Computed values

PBE run on Ba2ZrTiO6 (space group P4/mmm, no. 123) (remark: doubtful) finished: hole conductivity effective mass (directional harmonic mean) = 1.277 m0
BLYP run on CaLiNiP2 (space group I-4m2, no. 119) finished: density of states within about 0.2 eV of the Fermi energy = 0.306 states/eV per atom
PBEsol run on MgMnSeTe (space group Pm) finished: cell volume per atom = 21.9 Å^3/atom
PBEsol run on Cu2CdSnO4 (space group P-3m1, no. 164), pressurized to 10 GPa finished: cell volume per atom = 13.2 Å^3/atom
PBEsol run on Li4NH (space group I41/a), +1% biaxial strain in the (100) plane finished: softest optical mode frequency at q = 0 (negative if unstable) = 170.7 cm^-1, mean high-frequency relative permittivity = 5.357, isotropically averaged refractive index n(λ → ∞) = 2.314
PBEsol run on MgGeN2 (space group R3m, no. 160), +0.8% biaxial strain parallel to (0001) finished: softest optical mode frequency at q = 0 (negative if unstable) = 153.8 cm^-1
PET-OMat-S (machine-learned potential) run on YZrFe4 (space group F-43m, no. 216) finished: cell volume per atom = 15.1 Å^3/atom
rev-vdW-DF2 run on GaBS2 (space group P-6m2, no. 187), -1.2% biaxial strain parallel to (0001) finished: cell parameter a = 3.247 Å, c-axis length = 14.82 Å, theoretical density = 3.550 g cm⁻³, avg. NN distance r_NN = 2.072 Å, shortest center-to-vertex distance in the S coordination polyhedron = 2.048 Å, longest S bond length in the first coordination shell = 2.258 Å
PBEsol run on MnP-type NiSi (space group Pnma, no. 62) finished: cell parameter a = 5.119 Å, unit-cell parameter b = 3.350 Å, c-axis length = 5.508 Å, theoretical density = 6.102 g cm⁻³, avg. NN distance r_NN = 2.265 Å, shortest center-to-vertex distance in the Si coordination polyhedron = 2.265 Å; vs measured: a = 5.182, b = 3.334, c = 5.619 Å (powder X-ray diffraction, on the paper's own axes), density = 5.99 g/cm³
r2SCAN run on SnSe, nanosheet (remark: doubtful: it relaxed to a cell whose proportions differ from the given one's by over 8%) finished: softest optical mode frequency at q = 0 (negative if unstable) = 51.59 cm^-1
PET-OMat-S (machine-learned potential) run on TaNbVN3 (space group P-6, no. 174), +1% biaxial strain parallel to (11-20) finished: cell volume per atom = 11.0 Å^3/atom
PBE run on LiMoN2 (space group R3m, no. 160), ε_biax = +2% in the (10-10) plane, all other strains zero finished: density of states within about 0.2 eV of the Fermi energy = 0.649 states/eV per atom, average Fermi velocity = 2.851 10⁵ m/s, strain energy per atom = 8.003 meV per atom, mean in-plane normal stress in the tension-positive convention = 6.532 GPa
PBEsol run on Pd2CuIn (space group P3m1, no. 156) finished: theoretical density = 10.28 g cm⁻³, avg. NN distance r_NN = 2.665 Å, cell parameter a = 2.899 Å, c-axis length = 26.06 Å, ⟨d⟩ from the Pd site to its 12 NNs = 2.793 Å
PBE+D3(BJ) run on Mo3ReS5Se3 (space group P3m1, no. 156) finished: cell parameter a = 3.211 Å, c-axis length = 24.43 Å, theoretical density = 6.633 g cm⁻³, avg. NN distance r_NN = 2.440 Å
EAM (force field) run on FePt2Ni9 (space group Cmmm, no. 65) finished: arithmetic mean of the Voigt and Reuss shear moduli = 71.83 GPa, Hill-averaged Young's modulus = 192.1 GPa
PET-OMAD-S+D3(BJ) (machine-learned potential) run on In3GaAl2Sb6 (space group Cm, no. 8), +1.6% biaxial strain parallel to (100) finished: strain energy per atom = 4.480 meV per atom, mean in-plane normal stress in the tension-positive convention = 1.444 GPa
PBEsol run on ordered Sn0.625Si0.375 (space group P1, no. 1) finished: density of states within about 0.2 eV of the Fermi energy = 0.286 states/eV per atom
MACE-MPA-0 (machine-learned potential) run on PbSi5 (space group P3m1, no. 156), -2.4% uniaxial deformation along [0001] finished: strain energy per atom = 4.245 meV per atom, axial stress under uniaxial loading (tensile positive) = -2.403 GPa
PBEsol run on BaPbF2Cl2 (space group R-3m) finished: cell volume per atom = 25.1 Å^3/atom
PET-OMAD-S (machine-learned potential) run on In2GaP3 (space group Cm, no. 8) finished: cell volume per atom = 23.6 Å^3/atom
MACE-MPA-0 (machine-learned potential) run on ScGaMgO4 (space group R3m) (remark: without LO-TO splitting) finished: ω_max(Γ) = 618 cm^-1
PBEsol run on BaSb2 (space group P2_1/m, no. 11), +3% uniaxial deformation along [010] finished: calculated bandgap = 0.00 eV
PBEsol run on ordered PtGe0.5Si0.5 (space group Pmn2_1, no. 31) finished: density of states within about 0.2 eV of the Fermi energy = 0.245 states/eV per atom
rev-vdW-DF2 run on ZnGe2HfO5 (space group P3m1, no. 156) finished: ΔH_f = -1.89 eV atom⁻¹